1. PbMgS₂ (I4/mcm): DFT-r2SCAN volume 21.9 Å3/atom
2. Sr₂CdP₂ (Ibam): DFT-PBE volume 27.6 Å3/atom
3. rock-salt InSb (Fm-3m), +0.5% uniaxial strain along [111]: DFT-PBEsol volume 27.5 Å3/atom [measured: unstrained InSb (F-43m): volume 34.12 Å³/atom (diffraction)]
4. GeSi5 (Imm2), +1% uniaxial strain along [001]: GFN1-xTB (tight binding) volume 22.5 Å3/atom